Simulation summary

compound	symmetry	case	functional	remark	calculated bandgap energy [eV]	measured
4H-GaSe	-	+1.2% isotropic strain within the (0001) plane	HSE06@PBE	-	1.25	GaSe (P63mc): band gap 3.0 eV (film, 2 layers, 77 K, scanning tunnelling spectroscopy)
Ga5AlP6	P3m1	+1% biaxial strain in the (0001) plane	GLLB-SC	-	2.06	-
YSc6N7	C2/m	+2% biaxial strain in the (010) plane, other dimensions held	PBE	-	0.00	-
HfSSe	P3m1	-	PBE	-	0.55	-
CuCd$_4$As$_3$	P$\bar{6}$m2	-	PBE	-	0.00	-
InGa$_2$AlO$_6$	Cm	under 9 GPa pressure	PBE	-	2.39	-
BiSb$_5$Se$_9$	-	sheet, in-plane uniaxial ε = +1.6%, ⊥ shortest lattice translation	WC	doubtful: the k-points may have missed a band edge, or a crossing of bands	0.44	-
Y2ScInN4	P4mm	-	r2SCAN0	-	2.46	-